DFT results

cubic KTaO3, neutral vacant potassium site, 40-atom cell; GGA-PBE (remark: doubtful); net magnetic moment of the simulation cell (spin only): 0.121 μ_B; maximum spin magnetic moment on a single atom: 0.005 μ_B
wurtzite BP; r2SCAN+D4; highest Γ-point phonon frequency of the simulation cell: 823.7 cm⁻¹
HgMg2SeTe2 in Imm2, (100) surface, 4.5 Å film; HSE06@PBE; E_vac − E_CBM: 3.4 eV
HfSnS2Se2 in P3m1, neutral tin-on-sulfur antisite (next to 3 Sn), 24-atom cell; r2SCAN meta-GGA (remark: doubtful); net magnetic moment of the simulation cell (spin only): 0.445 μ_B; maximum spin magnetic moment on a single atom: 0.103 μ_B
BaSc4Si3 in P4/mmm; r2SCAN meta-GGA; density of states N(E) averaged over approximately E_F ± 0.4 eV: 0.643 states/eV per atom
2H delafossite AgAlO2; HSE06@PBE; calculated energy band gap: 2.8 eV [observed: AgAlO2 (Pna21): band gap 2.95 eV (powder)]
Na4MgTe2Cl2 in I4/mmm; PET-OMat-S+D3(BJ) (machine-learned potential); mean atomic volume: 25 Å^3/atom
ZrGeTe in P4/nmm; GGA-PBEsol; a: 3.843 Å; unit cell dimension c: 8.562 Å; mass density: 7.656 g cm⁻³; average distance from each atom to its closest neighbor: 2.841 Å; shortest interatomic distance: 2.717 Å [observed: a = 3.866, c = 8.599 Å (tetragonal ZrSiS-type, single crystal, X-ray diffraction), density 7.51 g/cm³ (tetragonal, directly measured, not X-ray)]
W2SSe3 in P2_1/m, 2D slab, 2 layers; MACE-MPA-0+D3(BJ) (machine-learned potential); cleaving energy: 0.5 J m⁻²
HfSiO4 in Cmmm, (010) surface, 16.3 Å film; GGA-PBEsol; E_surf: 1.4 J m⁻²
hexagonal La2O2S in P-3m1; GGA-PBEsol; a: 4.021 Å; unit cell dimension c: 6.879 Å; mass density: 5.894 g cm⁻³; average distance from each atom to its closest neighbor: 2.524 Å; shortest interatomic distance: 2.401 Å [observed: a = 4.051, c = 6.943 Å (hexagonal), density 5.77 g/cm³]
GeSi3 in R3m, Sb substituting for Ge, under +1.5% of biaxial strain in the (0001) plane ({111} on the underlying cubic axes), 1 in 7; DFT-LDA; calculated maximum bandgap in the neighbourhood of the Fermi energy: 0.472 eV; calculated energy of the lowest unoccupied state relative to the highest occupied state: 0.000 eV
NaH in Fm-3m, (110) surface, 6.8 Å film; HSE06 hybrid DFT; E_vac − E_CBM: 1.1 eV
NaBiSSe in Pmn2_1; GGA-PBE; formation energy from the elements: -0.6 eV atom⁻¹
full-Heusler NbFe2Al in Fm-3m, (110) surface, 8.4 Å film; GGA-PBE (remark: doubtful); WF: 4.5 eV
Pt3In7 in Im-3m, Cd substituting for In (4-fold site), 1 in 28; GGA-PBEsol; a: 9.444 Å; mean distance between the dopant and its 4 nearest neighbours: 2.809 Å; relative change in volume per atom: -0.139 %
TaMo3N4 in P-6m2, neutral vacant molybdenum site (site 1 of 2), 32-atom cell; GGA-PBEsol; average displacement of first-nearest-neighbor atoms away from the defect site: 0.044 Å; maximum change in position of a host atom: 0.141 Å
TiAl3C3 in P6_3/mmc, arsenic substituting for carbon (3-fold site), 1 in 18; GGA-PBE; ΔE_sub: 0.8 eV
TiNbCo6 in P4/mmm; RPBE; calculated energy band gap: 0.0 eV
Na2SrCdSb2 in Pmc21, neutral Cd-on-Sr antisite, 24-atom cell, from the pure elements; SevenNet-l3i5 (machine-learned potential); E_f: 2.2 eV
YCuAsP in P4/nmm, Zr substituting for Y, 1 in 8; r2SCAN meta-GGA; a: 3.803 Å; unit cell dimension c: 9.685 Å; mean distance between the dopant and its 12 nearest neighbours: 2.971 Å; relative change in volume per atom: -1.398 %
Ti3Sn2Sb2 in C2/m, (100) surface, 13.1 Å film; GGA-PBEsol; average distance from each atom to its closest neighbor: 2.755 Å; film thickness (nucleus to nucleus): 11.56 Å; shortest interatomic distance: 2.733 Å
Bi3SbSeTe5 in Cm; PET-OMAD-S (machine-learned potential); bulk modulus K: 30 GPa
CaCuP in P6_3/mmc, neutral vacant calcium site, 24-atom cell, from the pure elements; PET-OMAD-S (machine-learned potential); E_f: 3.8 eV
Co2PtPdSi4 in Pm, neutral Pt-on-Co antisite (next to 2 Co, 2 Pd and 6 Si), 32-atom cell, from the pure elements; r2SCAN meta-GGA (remark: doubtful: it includes the strain energy of another functional's geometry); E_f: -0.4 eV
TaAsP in C2/m, (100) surface, 8.0 Å film; GGA-PBEsol; E_surf: 1.6 J m⁻²
delta-WN in P-6m2, (11-20) surface, 7.2 Å film; GGA-PBE; WF: 4.5 eV [observed: WN (phase not stated): work function 5 eV (capacitor top electrode material)]
Ag2InN2I in I-4m2, (100) surface, 6.4 Å film; GGA-PBEsol; density of states N(E) averaged over approximately E_F ± 0.2 eV: 0.468 states/eV per atom
In2GaAsSb2 in Imm2, (010) surface, 6.7 Å film; PET-OMat-S (machine-learned potential); E_surf: 0.4 J m⁻²
rock-salt BaSe in Fm-3m; PBE+D3 (remark: doubtful: it includes the strain energy of another functional's geometry); formation energy from the elements: -2.1 eV atom⁻¹ [observed: formation enthalpy -89 kcal/mol (298.15 K)]
BiSbSeTe2 in P2/m; PET-OMat-S+D3(BJ) (machine-learned potential); mean atomic volume: 31 Å^3/atom
NaCl-type CaSe, phosphorus substituting for selenium, 1 in 16; DFT-LDA (remark: doubtful: the moment doesn't fit the electron count, so bands are partly filled on this k-mesh); net magnetic moment of the simulation cell (spin only): 0.778 μ_B; maximum spin magnetic moment on a single atom: 0.364 μ_B